Computed values

At the r²SCAN+D3(BJ)-ATM level, C<sub>4</sub>H<sub>6</sub>N<sub>2</sub>O<sub>4</sub> (P-1) (remark: doubtful) shows a harmonic average of the effective mass of holes over crystal directions of 3.405 m0.
According to r2SCAN meta-GGA, HfMo<sub>3</sub>Ti<sub>2</sub>N<sub>6</sub> (P3m1) has a theoretical density of 8.756 g/cm3, a nearest-neighbor distance averaged over all atoms of 2.163 Å, an a of 2.906 Å, a unit-cell parameter c of 16.76 Å and a ⟨d⟩ from the Ti site to its 6 NNs of 2.128 Å.
According to MVS, Zr<sub>4</sub>InBi (Cmmm) has a density of states within about 0.2 eV of the Fermi energy of 0.568 states/eV per atom.
At the rigid-ion Morse (force field) level, BaCaTi<sub>2</sub>O<sub>6</sub> (Pmm2) (-1.2% (100) biaxial strain) (remark: doubtful) shows an atomic volume of 12.0 Å³/atom.
At the r2SCAN meta-GGA level, CuAlTe<sub>2</sub> (I-42d) (ε = -2.25% along [001], all other strain components zero) shows a computed E<sub>gap</sub> of 1.64 eV. Measurements on unstrained CuAlTe2 (I-42d) find a band gap of 2.18 eV (single crystal, 80 K, absorption edge from transmission and reflection).
At the GLLB-SC level, GaAl<sub>2</sub>P<sub>3</sub> (P3m1) (+1.6% [0001] uniaxial strain) shows a computed smallest valence-to-conduction band gap at the same k-point of 3.262 eV.
At the DD-r²SCANH level, reidite (ZrSiO<sub>4</sub>) (I4<sub>1</sub>/a) (at 16 GPa) shows a computed E<sub>gap</sub> of 7.18 eV. Experimentally, ZrSiO4 (phase not stated) at ambient pressure has a band gap of 6.5 eV (approximate).
According to TASK, Ti<sub>4</sub>RhCo<sub>3</sub> (P4/mmm) (with the lattice vectors of Sc<sub>4</sub>RhCo<sub>3</sub>) (remark: doubtful) has a density of states within about 0.2 eV of the Fermi energy of 0.756 states/eV per atom, a degree of spin polarisation around E<sub>F</sub> of 5.82 % and a largest atomic spin magnetic moment of 1.876 μ_B.
At the DFT-LDA level, Ir2Co3Rh (Pmm2) shows a density of states within about 0.2 eV of the Fermi energy of 1.413 states/eV per atom, a degree of spin polarisation around E<sub>F</sub> of -15.58 % and a largest atomic spin magnetic moment of 1.586 μ_B.
At the PET-MAD-S 1.6 (machine-learned potential) level, ZrSnS<sub>2</sub>Se<sub>2</sub> (Cm) (-1.5% (010) biaxial strain) shows an atomic volume of 25.0 Å³/atom.
According to r²SCAN+D3(BJ), Nb2Re2S5Te3 (P3m1) (+2% biaxial strain in the (0001) plane) has a density of states within about 0.4 eV of the Fermi energy of 0.720 states/eV per atom, an E<sub>strained</sub> − E<sub>unstrained</sub> of 6.527 meV per atom and an average in-plane normal stress (+ tensile, − compressive) of 2.330 GPa.
According to GFN1-xTB (tight binding), InB<sub>7</sub>P<sub>6</sub>As<sub>2</sub> (P3m1) (-1.6% (0001) biaxial strain) has a density of states within about 0.4 eV of the Fermi energy of 0.115 states/eV per atom and an average in-plane normal stress (+ tensile, − compressive) of -6.233 GPa.
At the r2SCAN meta-GGA level, Ta<sub>2</sub>IrNi<sub>8</sub> (C2/m) shows an a of 13.22 Å, a b-axis lattice constant of 3.636 Å, a unit-cell parameter c of 5.665 Å, a theoretical density of 12.86 g/cm3, a nearest-neighbor distance averaged over all atoms of 2.495 Å and an angle β between the conventional lattice vectors a and c of 103.9 °.
According to DFT (PBEsol), Hf<sub>2</sub>TaGe<sub>2</sub> (P4/mbm) has a formation energy from the elements of -0.71 eV/atom.
At the HSE06 hybrid DFT level, CdInGaGeN4 (I-4) (-3% uniaxial strain along [100]) shows an atomic volume of 13.1 Å³/atom.
At the PBEsol+DMFT level, Fe3B (Pnma) shows a largest long-lived d-shell local moment in the paramagnetic state of 1.250 μ_B, a largest instantaneous d-electron local moment of 2.103 μ_B and a ratio of the quasiparticle effective mass to the band mass of 2.364.
At the MACE-MPA-0 (machine-learned potential) level, NiCo<sub>2</sub>CuAl<sub>4</sub> (R-3m) shows a compression modulus of 172 GPa.
At the HSE06+D3 level, WS<sub>2</sub> (P-6m2) (at 4.5 GPa) shows a ΔV/V of -7.542 %.
At the PET-OMat-S (machine-learned potential) level, WNi3 (P63/mmc) shows an elastic constant C<sub>44</sub> of 72.72 GPa, an isotropic Poisson ratio (VRH) of 0.336, a longitudinal acoustic velocity (polycrystalline average) of 5.364 km s⁻¹, an aggregate shear-wave velocity V<sub>S</sub> of 2.664 km s⁻¹ and a Debye temperature from elastic constants of 389.8 K.
At the BEEF-vdW level, Hf2V3Os (R-3m) (remark: doubtful: it includes the strain energy of another functional's geometry) shows a formation energy from the elements of -0.36 eV/atom.
According to DFT (PBEsol), In<sub>5</sub>GaP<sub>6</sub> (P3m1) (-1% (0001) biaxial strain) has an E<sub>strained</sub> − E<sub>unstrained</sub> of 2.221 meV per atom and an average in-plane normal stress (+ tensile, − compressive) of -1.464 GPa.
According to DFT (PBEsol), CsLuCl2Br2 (R3m) (at 2 GPa) has a computed E<sub>gap</sub> of 4.23 eV.
At the WC level, ordered Mg<sub>0.5</sub>Zn<sub>0.5</sub>Ag (P4/mmm) (with the lattice vectors of MgAg<sub>2</sub>Sn) shows a computed E<sub>gap</sub> of 0.00 eV.
At the DFT (PBEsol) level, WNb<sub>5</sub>Al<sub>2</sub> (P-4m2) (with the lattice vectors of WMo<sub>5</sub>Al<sub>2</sub>) shows a computed E<sub>gap</sub> of 0.00 eV.
At the r2SCAN meta-GGA level, NaPuCO₅ (P6₃/mmc, No. 194) (+2.4% biaxial strain in the (11-20) plane) (remark: doubtful) shows an electron effective mass m* of 5.15 m0.
At the HSE06 hybrid DFT level, WSe<sub>2</sub> (P-6m2) (applied [11-20]–[1-100] shear of +5.4%) shows a computed smallest valence-to-conduction band gap at the same k-point of 1.961 eV. Experimentally, unstrained WSe2 (2H, P63/mmc) has a smallest direct gap of 1.71 eV (77 K, A exciton transition energy, exciton binding not added).
According to DFT (PBEsol), InGa5AsSb5 (P3m1) has an atomic volume of 28.5 Å³/atom.
According to SevenNet-0 (machine-learned potential), Ni<sub>7</sub>Pt (P4/mmm) has a formation energy from the elements of -0.01 eV/atom.
At the r2SCAN meta-GGA level, Co<sub>5</sub>Al<sub>6</sub> (Immm) (+0.8% [100] uniaxial strain) shows a density of states within about 0.4 eV of the Fermi energy of 0.396 states/eV per atom, an E<sub>strained</sub> − E<sub>unstrained</sub> of 0.756 meV per atom and an axial stress under uniaxial loading (tensile positive) of 2.496 GPa.
According to MACE-MPA-0 (machine-learned potential), Pb<sub>5</sub>SnTe<sub>6</sub> (C2/m) has a G<sub>Hill</sub> of 20.36 GPa, an E<sub>VRH</sub> of 51.85 GPa, an isotropic Poisson ratio (VRH) of 0.273, a longitudinal acoustic velocity (polycrystalline average) of 2.931 km s⁻¹, an aggregate shear-wave velocity V<sub>S</sub> of 1.637 km s⁻¹ and a Debye temperature from elastic constants of 165.9 K.
According to r2SCAN meta-GGA, RuNi<sub>5</sub> (Amm2) has a magnetic moment per atom of 0.80 Bohr magnetons per atom.
According to LDA (VWN), D019 Fe<sub>3</sub>Ga (P6<sub>3</sub>/mmc) (two-up, one-down spin sequence) (remark: doubtful: the run may have ended in a false, metastable or unconverged electronic or spin state) has a density of states within about 0.2 eV of the Fermi energy of 1.858 states/eV per atom, a degree of spin polarisation around E<sub>F</sub> of -6.77 %, a largest atomic spin magnetic moment of 2.018 μ_B and an energy relative to the FM-initialized state of 197.9 meV per Fe atom. In experiments on Fe3Ga (Fm-3m), the ordered moment is 1.7 μB (for Fe).